## Al4AsSb3 [R3m]
r²SCAN results
cell volume per atom: 28 Å³/atom

## Ta2W3Ge2Si8 [Fmm2], +3% biaxial strain in the (001) plane, other dimensions held
r2SCAN+SOC results
near-Fermi-level density of states (DOS, window half-width ≈ 0.4 eV): 0.245 states/eV per atom

## Bi4S3Te3 [Immm]
PBE results
near-Fermi-level density of states (DOS, window half-width ≈ 0.2 eV): 0.629 states/eV per atom

## Cs2PtC2 [P-3m1], +1.5% uniaxial strain along [0001]
SCAN results
calculated min. direct gap: 1.528 eV

## Sc2InAl3N6 [Amm2], -2% biaxial strain in the (001) plane
PBE+rVV10L results
calculated E_gap: 0.4 eV

## TaVMoO8 [P1], P1 order with 80% unlike pairs
PBEsol results
formation energy from the elements: -2.4 eV per atom

## cubic BaSnO3 [Pm-3m], +0.75% uniaxial strain along [110]
rigid-ion Morse (force field) results
remark: without LO-TO splitting
highest-frequency Γ mode without LO–TO splitting: 669 cm⁻¹
observed: BaSnO3 (cubic perovskite, Pm-3m): highest zone-centre phonon = 723 cm⁻¹ (single crystal, LO3 mode, flux-grown, far-IR spectroscopy)

## AlB2-type hafnium diboride [P6/mmm], -3% uniaxial strain along [0001]
r²SCAN results
near-Fermi-level density of states (DOS, window half-width ≈ 0.2 eV): 0.093 states/eV per atom
energy difference ΔE with respect to the unstrained lattice: 12.75 meV atom⁻¹
uniaxial stress (tension positive): -13.09 GPa

## CoNiSi4 [P4/mmm], -2.25% uniaxial strain along [100]
MACE-MPA-0 (machine-learned potential) results
energy difference ΔE with respect to the unstrained lattice: 3.880 meV atom⁻¹
uniaxial stress (tension positive): -4.106 GPa

## Pb2ZrHfO6 [R3m], -0.8% uniaxial strain along [0001]
HSE06@PBE results
calculated E_gap: 4.1 eV

## Ag2AuSn [Pm]
MACE-MPA-0 (machine-learned potential) results
isotropic shear modulus μ (Hill approximation): 15.22 GPa
VRH-averaged elastic modulus E: 42.64 GPa
ν_VRH: 0.401
longitudinal sound velocity vl (polycrystalline): 2.856 km/s
transverse wave speed cT in a polycrystalline solid: 1.161 km/s
Debye temperature from elastic constants: 145.3 K

## PdPtGeSi [Pm], +2% biaxial strain in the (001) plane, other dimensions held
PBEsol results
mean distance to the closest neighbouring atom: 2.462 angstrom
shortest center-to-vertex distance in the Pt coordination polyhedron: 2.429 angstrom
longest Pt–neighbour distance in the first coordination sphere: 2.994 angstrom

## Mn6InSb [P-6m2], no spin
WC results
near-Fermi-level density of states (DOS, window half-width ≈ 0.2 eV): 2.465 states/eV per atom

## Fe6CoNi5 [P4/mmm], +1% biaxial strain in the (001) plane
PBEsol results
cell volume per atom: 11 Å³/atom

## copper(II) selenide (CuSe) [P4/nmm]
PBE+D3(BJ) results
near-Fermi-level density of states (DOS, window half-width ≈ 0.2 eV): 0.671 states/eV per atom
mean magnitude of the group velocity on the Fermi surface: 4.789 10⁵ m/s
ΔE relative to Cmcm: 32.16 meV atom⁻¹

## InGaNAs [P3m1], +0.5% biaxial strain in the (11-20) plane
r²SCAN results
near-Fermi-level density of states (DOS, window half-width ≈ 0.2 eV): 0.083 states/eV per atom
energy difference ΔE with respect to the unstrained lattice: 0.509 meV atom⁻¹
mean in-plane stress σ∥ (positive = tensile): 0.906 GPa

## ZrHf3O8 [Cm]
r²SCAN results
calculated min. direct gap: 5.444 eV

## HfZrTi2N4 [Cmmm], +4.5% biaxial strain in the (001) plane
PET-OMAD-S (machine-learned potential) results
energy difference ΔE with respect to the unstrained lattice: 59.97 meV atom⁻¹
mean in-plane stress σ∥ (positive = tensile): 19.03 GPa

## aluminum (Al) [Fmmm]
PBEsol results
calculated E_gap: 0.0 eV
observed: Al (Fm-3m): band gap = 0 eV (a metal, no gap)

## Y6ScGaN8 [P2/m]
PET-MAD-S 1.6 (machine-learned potential) results
cell volume per atom: 14 Å³/atom

## cubic perovskite RbMgF3 [Pm-3m]
PBEsol results
formation energy from the elements: -3.3 eV per atom

## GeWO5 [I4mm]
PBE results
formation energy from the elements: -1.7 eV per atom

## mercurous bromide (HgBr) [I4/mmm], -1.6% uniaxial strain along [100]
rev-vdW-DF2 results
electron effective mass: 0.32 m₀

## YNbO4 [I-4m2], +2.4% biaxial strain in the (100) plane
PBEsol results
cell volume per atom: 15 Å³/atom
observed: unstrained YNbO4 (C2/c): volume = 12.22 Å³/atom (diffraction)